First-principles data

At the r2SCAN level, SnCdAg2Br6 (space group R3) shows a computed band gap Eg of 2.38 eV.
At the LDA level, Tl2AlH5 (space group P4/mmm) shows a shear modulus (VRH average) of 13.95 GPa, a Hill Young's modulus EH of 36.36 GPa, a single-crystal elastic constant C11 of 56.56 GPa, a single-crystal elastic constant C12 of 1.52 GPa and a single-crystal elastic constant C13 of 25.80 GPa.
At the vdW-DF3-opt1 level, SrPtNi (space group Imma) shows a volume per atom of 17.9 Å³ per atom.
According to LDA, InCdCuS3 (space group Cm) has a volume per atom of 21.6 Å³ per atom.
At the r2SCAN level, BeCd2MgS4 (space group Pm) shows a static k value of 8.6.
According to PBEsol, PdLaP (space group F-43m) (remark: doubtful) has an average high-frequency dielectric constant of 15.91 and an isotropically averaged refractive index n(λ → ∞) of 3.988.
According to PBEsol, LuBaO6Br (space group P312) has a frequency of the lowest Γ-point optical mode (negative values denote imaginary frequencies) of 35.39 cm-1.
At the PBEsol level, Ga2PdPtTi2 (space group P-6m2) (under 16 GPa) shows a frequency of the lowest Γ-point optical mode (negative values denote imaginary frequencies) of 60.19 cm-1.
At the Stillinger-Weber (force field) level, zinc blende ZnSe (+1% uniaxial strain parallel to [110]) shows a volume per atom of 22.9 Å³ per atom. Measurements on unstrained ZnSe (F-43m) find a volume of 22.55 Å³/atom (diffraction).
According to AM05, GaCdMg2Ba (space group I4mm) has a volume per atom of 26.9 Å³ per atom.
At the r2SCAN level, Ge6SiC (space group R3m) (+1% uniaxial strain parallel to [0001]) (remark: without LO-TO splitting) shows an ω_max(Γ) of 728 cm-1.
According to r2SCAN, Zr2Nb2Cu (space group I4/mmm) has a room-temperature resistivity of 41.5 μΩ·cm.
At the MACE-MPA-0 (machine-learned potential) level, Co3V2 (space group I4/mmm) (remark: without LO-TO splitting) shows an ω_max(Γ) of 232 cm-1.
At the PBEsol level, CuZr2As4 (space group P-4m2) (remark: without LO-TO splitting) shows an ω_max(Γ) of 247 cm-1.
At the MACE-MPA-0 (machine-learned potential) level, HIrSSe (space group R3m) shows a single-crystal elastic constant C44 of 5.01 GPa and a Poisson's ratio νH in the Hill approximation of 0.323.
At the PET-OMat-S (machine-learned potential) level, GaLa2MgN (space group P4/mmm) shows a volume per atom of 22.9 Å³ per atom.
At the HSE06 level, InRh2Zn (space group Fm-3m) (fixed LiRh2In cell) shows a density of states within about 0.2 eV of the Fermi energy of 0.254 states/eV per atom.
According to r2SCAN, ordered Zn0.5Cd0.5S (space group P4/mmm) has a ρ_calc of 5.444 g/cc, a nearest-neighbor distance averaged over all atoms of 2.641 Å, an average bond length from Cd to its 6 closest atoms of 2.642 Å and an average bond length from Zn to its 6 closest atoms of 2.642 Å.
According to TASK, GaKSe2 (space group I-42d) has a hole effective mass mh* harmonically averaged over directions of 0.806 m_0.
At the HSE06 level, B6NP5 (space group P3m1) shows a computed minimum direct band gap of 1.863 eV and a hole effective mass mh* harmonically averaged over directions of 0.346 m_0.
According to HSE06, RuMo (space group Pmma) has a density of states within about 0.2 eV of the Fermi energy of 0.851 states/eV per atom and a mean Fermi speed of 4.273 10⁵ m/s.
At the EV93 level, GaSbSe4 (space group P-42c) shows a computed minimum direct band gap of 1.778 eV.
According to HISS, FeSb2 (space group I4/mcm) (remark: doubtful) has a volume per atom of 21.5 Å³ per atom. Experiment gives FeSb2 (Pnnm) a volume of 20.32 Å³/atom (diffraction).
At the HSE06 level, Ti2Hf2C3 (space group I4/mmm) (remark: doubtful: it includes the strain energy of another functional's geometry) shows a ΔEf of -0.83 eV/atom.